Q: What does r2SCAN+rVV10 give for potassium orthovanadate (I$\bar{4}$2m)?
A: The computed direct band gap is 4.180 eV.

Q: What does HSE06 give for InGaPSb (Cm)?
A: The computed direct band gap is 0.368 eV.

Q: What does HSE06 give for the (001) Na$_3$BrI$_2$ surface (Immm) (13.3 Å slab)?
A: The computed direct band gap is 4.131 eV.

Q: What does HSE12s+SOC give for a (100) surface slab of scandium telluride (ScTe$_4$) (approximately 13 Å thick)?
A: The computed direct band gap is 0.772 eV.

Experimentally, bulk AgInSe2 (I-42d) has a band gap of 1.18 eV.
Task: estimate the rMS-RPBEl result for the (100) orthorhombic silver indium selenide surface (7.3 Å slab).
Answer: computed direct band gap 1.358 eV

Task: estimate the HISS result for the (100) perovskite YGaO$_3$ surface (8.3 Å slab).
Answer: computed direct band gap 5.021 eV

Q: What does HSE06 give for the (110) Pb$_3$SeTe$_2$ surface (P4/nmm) (9.6 Å slab)?
A: The computed direct band gap is 1.144 eV.

Task: estimate the HSE06 result for RbLiTeCl6 (P312).
Answer: computed direct band gap 3.934 eV

Task: estimate the HISS result for an isolated sheet of Hf$_2$PtSe$_4$Te$_2$ (Cm) (1L).
Answer: computed direct band gap 1.097 eV

Q: What does PBEsol give for the (110) facet of scandium indium zinc selenide (ScInZnSe$_3$) (Cmcm) (11.2 Å slab)?
A: The computed direct band gap is 1.446 eV.

Q: What does HISS give for the (110) MgHN surface (Ama2) (7.0 Å slab)?
A: The computed direct band gap is 3.976 eV.

Task: estimate the HSE06 result for strontium silver telluride (SrAg$_2$Te$_2$) (C2/c).
Answer: computed direct band gap 1.819 eV

Q: What does BLYP give for Sc2In2GaN5 (C2/m)?
A: The computed direct band gap is 1.526 eV.

Q: What does HSE06+D3 give for an isolated sheet of Zr$_3$S$_3$Se$_2$Te (Cm) (2-layer slab)?
A: The computed direct band gap is 0.738 eV.

Task: estimate the HSE06 result for the (11$\bar{2}$0) facet of potassium bismuth telluride (KBiTe$_2$) (R$\bar{3}$m) (6.8 Å slab).
Answer: computed direct band gap 1.177 eV

Experimentally, PbI2 (P63mc) has an optical gap of 2.58 eV (nanostructure, 3 layers, 3 nm, 4 K, exciton photoluminescence peak wavelength).
Q: What does HSE06@PBE give for an isolated sheet of 4H-lead iodide (4-layer slab)?
A: The computed direct band gap is 2.949 eV.